Simulation summary

[r2SCAN meta-GGA] orthorhombic TiNiGe (space group Pnma): volume = 14 Å³ per atom
[HSE06 hybrid DFT] orthorhombic CuAlTeSe (space group Pmm2): volume = 25 Å³ per atom
[r2SCAN meta-GGA] rhombohedral LiPbF3 (space group R3m): volume = 12 Å³ per atom
[r²SCAN+rVV10] hexagonal K3BaVS5 (space group P6_3mc): volume = 30 Å³ per atom
[r2SCAN meta-GGA] orthorhombic BaSn (space group Cmcm): volume = 40 Å³ per atom [experimental value: volume 38.53 Å³/atom (diffraction)]
[r²SCAN+rVV10] Rb2SnO2 (space group P212121): volume = 24 Å³ per atom [experimental value: volume 24.10 Å³/atom (diffraction)]
[r²SCAN+rVV10] orthorhombic Na2CdCl4 (space group Pbam): volume = 23 Å³ per atom
[r2SCAN meta-GGA] rhombohedral Li5Ir2AlSi2 (space group R-3m): volume = 14 Å³ per atom
[r²SCAN+rVV10] monoclinic ordered Sr0.5Ca0.5I0.5Br1.5 (space group Pc): volume = 34 Å³ per atom
[r²SCAN+rVV10] hexagonal ThIrCu (space group P-6m2): volume = 20 Å³ per atom
[r²SCAN+D4] orthorhombic Cd(OH)2 (space group Fdd2): volume = 12 Å³ per atom [experimental value: Cd(OH)2 (Cm): volume 9.85 Å³/atom (diffraction)]
[r2SCAN meta-GGA] cubic Ac4PdTl12 (space group Im-3m): volume = 30 Å³ per atom